formula & space group & case & method & remark & result & experiment \\
\hline
Sn2TeSe & Pmc21 & (112) surface & r2SCAN+rVV10 & - & surface energy 0.39 J/m² & - \\
LaNiZn & P-62m & (21-30) surface, no spin & DFT-PBEsol & - & surface energy 1.19 J/m² & - \\
SnZr$_2$O$_2$ & I4/mmm, #139 & - & DFT (r2SCAN) & - & bulk modulus 141 GPa & - \\
MgCs$_2$Br$_2$Cl$_2$ & I4/mmm, #139 & - & DFT (r2SCAN) & - & bulk modulus 19 GPa & - \\
Al$_4$Ni$_9$Si$_{12}$ & F-43m, #216 & - & DFT (r2SCAN) & - & volume 12.9 Å³ per atom & - \\
Cu$_{23}$BiNaAs$_7$S$_{32}$ & P-42m, #111 & - & HSEsol & - & formation energy -0.33 eV per atom & - \\
PtSbI & P21/m & - & hybrid DFT (HSE06) & - & calculated least direct gap 0.67 eV & - \\
Mo$_3$Nb$_2$O$_{14}$ & Cm, #8 & - & r2SCAN+rVV10 & - & net magnetic moment 0.00 μB per atom & - \\
ordered InSb$_{0.5}$P$_{0.5}$ & I-42d, #122 & hydrogen in an interstitial position & r2SCAN+rVV10 & - & volume that one added H atom takes up 13.8 Å³; change of the cell's net moment with one H atom added 0.94 μB & - \\
Y3ScS6 & Ia-3 & - & DD-RSH-CAM with spin-orbit coupling & - & calculated excess of the least direct gap over the band gap by DD-RSH-CAM 0.00 eV & - \\
Li2TlMgSbSe4 & Cm & - & r2SCAN+rVV10 & - & bulk modulus 31 GPa & - \\
PtNi$_2$Co$_3$ & C2/m, #12 & (001)-oriented surface & DFT (r2SCAN) & - & work function 4.80 eV & - \\
AlIrNiGe$_2$ & P4mm, #99 & - & DFT (r2SCAN) & the magnetic order is undecided & net magnetic moment 0.00 μB per atom & - \\
lithium zirconium nitride & P-3m1, #164 & - & r2SCAN, with the LDA for the positron & - & positron lifetime in the perfect crystal 158 ps & - \\
Ca$_2$ThMoO$_{12}$P$_2$ & I4$_1$/amd, #141 & (110)-oriented surface & DFT (r2SCAN) & - & surface energy 0.75 J/m² & - \\
GaAg$_5$Pt$_3$ & P-3m1, #164 & - & DFT (r2SCAN) & - & net magnetic moment 0.00 μB per atom & - \\
CuNiCa$_2$As$_2$ & P-6m2, #187 & - & BEEF-vdW & - & formation energy -0.80 eV per atom & - \\
Gd$_3$SiO$_5$N & Cmc2$_1$, #36 & - & DFT (r2SCAN) & the magnetic order is undecided & lead of parallel spins over the best other order -3.4 meV per magnetic atom & - \\
Al$_6$MgSiP$_8$ & Pm, #6 & - & r2SCAN for the defects, against the other code's G0W0 band edges & - & p-type doping limit above G0W0's valence-band top 1.53 eV; n-type doping limit below G0W0's conduction-band bottom 0.61 eV & - \\
Lu$_2$GdH$_3$O$_3$ & I-4m2, #119 & - & an estimate of Ce³⁺'s light (PBEsol ΔSCF and a learned potential's force constants, scaled to measurement) & - & estimated energy of Ce³⁺'s 5d-4f emission 2.09 eV & - \\
Li4MgCdAs2Te & P3m1 & - & r2SCAN+rVV10 & - & bulk modulus 41 GPa & - \\
ordered Hg$_{0.5}$Zn$_{0.5}$AsP & P2$_1$/c, #14 & - & DFT (r2SCAN) & - & shear modulus 32 GPa; Young's modulus 81 GPa & - \\
Fe$_2$Ba$_2$GeO$_7$ & P2$_1$, #4 & elements: metals & r2SCAN+U & - & energy of the cheapest swap of two unlike atoms 0.11 eV & - \\
Th2In5Te2 & I4/mmm & - & r2SCAN+rVV10 & - & volume 28.6 Å³ per atom & - \\
ordered Hf$_{0.5}$Ti$_{0.5}$NbC$_2$ & Cmmm, #65 & - & DFT (r2SCAN) & - & shear modulus 210 GPa; Young's modulus 506 GPa & - \\
Ti$_3$RhSe$_6$ & R-3, #148 & (0001)-oriented surface & RPBE & - & adsorption energy of H by RPBE 0.06 eV & - \\
LiVO2 & P63/mmc & - & DFT (r2SCAN) & - & density 4.63 g/cm³; energy above competing phases -63 meV/atom; cohesive energy 5.55 eV/atom & LiVO2 (R-3m): density = 4.4 g/cm³ \\
Ir$_7$Rh$_3$Ni$_2$W$_4$ & P-4m2, #115 & (001)-oriented surface, no spin & DFT (r2SCAN) & - & surface energy 3.02 J/m² & - \\
nickel monoboride & I4$_1$/amd, #141 & - & DFT (r2SCAN) & - & volume 7.9 Å³ per atom & NiB (Cmcm): volume = 8.02 Å³/atom (diffraction) \\
Mg4TeSe2S & Pmm2 & - & r2SCAN+rVV10 & - & formation energy -1.37 eV per atom & - \\
V$_8$TlSe$_{14}$S$_2$ & Pmm2, #25 & - & DFT (r2SCAN) & - & largest atomic moment 1.16 μB; magnetisation 0.00 T & - \\
TaSc$_4$N$_5$ & Immm, #71 & - & DFT (r2SCAN) & - & density 6.47 g/cm³; energy above competing phases 37 meV/atom; cohesive energy 6.83 eV/atom; states at Fermi level 0.17 per eV per atom & - \\